Compound; Space group; Case; Method; Volume [Å³ per atom]; experiment
PdNiPtSi2; Pmc21; -; r2SCAN meta-GGA; 13.2; -
tetragonal TiPd6Bi; P4/mmm, #123; -; BEEF-vdW; 16.8; -
K2TaBr6; Fm-3m; -; GGA-PBEsol; 30.5; -
full-Heusler MnFe2Si; -; biaxially strained by -1.5% in the (001) plane; MACE-MPA-0 (machine-learned potential); 10.7; unstrained MnFe2Si (Fm-3m): volume 10.92 Å³/atom (diffraction)
triclinic Mg3ZnPb2S4Se2; P1, #1; biaxially strained by +0.75% in the (001) plane; HSE06 hybrid DFT; 26.7; -
tetragonal Ba2In5Al3; P-4m2, #115; external pressure of 0.5 GPa; r2SCAN meta-GGA; 27.2; -
Sn3S; Pmm2; +3% biaxial strain in the (001) plane; PET-OMAD-S (machine-learned potential); 26.6; -
Al4AsSb3; I-42m; -; PET-OMat-S (machine-learned potential); 28.4; -
triclinic NaAgI6; P-1, #2; -; GGA-PBEsol; 41.0; -
cubic LaPd4Ag; F-43m, #216; -; GGA-PBEsol; 17.8; -
rhombohedral Al2NAs; R-3m, #166; -; SOGGA; 15.1; -
wurtzite CdO; P63mc, #186; +1% strain applied along the [11-20] axis; GGA-PBEsol; 16.2; unstrained CdO (Fm-3m): volume 12.95 Å³/atom (diffraction)